DFT results

| Compound | Symmetry | Case | experimental value | Method | Result |
|---|---|---|---|---|---|
| CoRuSi | F-43m, #216 | - | - | vdW-DF-cx | net moment 0.47 μB/atom |
| cubic SnMg2 | - | at 1 GPa | SnMg2 (Fm-3m) at ambient pressure: volume = 25.73 Å³/atom (diffraction) | MACE-MPA-0 (machine-learned potential) | volume 25.4 Å³/atom |
| elpasolite ScNaCs2F6 | Fm-3m, #225 | - | - | PBEsol | shear modulus (Hill average) 21.12 GPa; Young's modulus (Hill average) 53.80 GPa; elastic constant C11 63.28 GPa; elastic constant C12 27.83 GPa; elastic constant C44 23.74 GPa |
| VWCN | R3m | - | - | PBEsol | resistivity times mean free path, ρλ (in the basal plane) 6.770 10⁻¹⁶ Ω m²; resistivity times mean free path, ρλ (along c) 24.12 10⁻¹⁶ Ω m² |
| rock-salt BaS | Fm-3m | -1.5% biaxial strain in the (111) plane | - | revPBE | mean electron mass 0.45 m_e |
| ordered Sc0.5Ga0.5N | R-3m, #166 | on the lattice of ScInN2 | - | LDA | elastic constant C11 294.4 GPa; elastic constant C12 68.99 GPa; elastic constant C13 21.32 GPa; elastic constant C33 319.8 GPa; elastic constant C44 39.10 GPa |
| ZnKAs | P6_3/mmc, #194 | +1% uniaxial strain along [0001] | - | PET-OMat-S (machine-learned potential) | energy relative to the unstrained cell 0.330 meV/atom; uniaxial stress, positive in tension 0.366 GPa |
| Sn2AgPd | P-3m1, #164 | - | - | PBEsol | elastic constant C13 70.22 GPa; elastic constant C33 146.9 GPa; elastic constant C44 47.81 GPa; Drude plasma energy (mean over directions) 7.009 eV; Drude plasma energy (in the basal plane) 7.511 eV; Drude plasma energy (along c) 5.878 eV |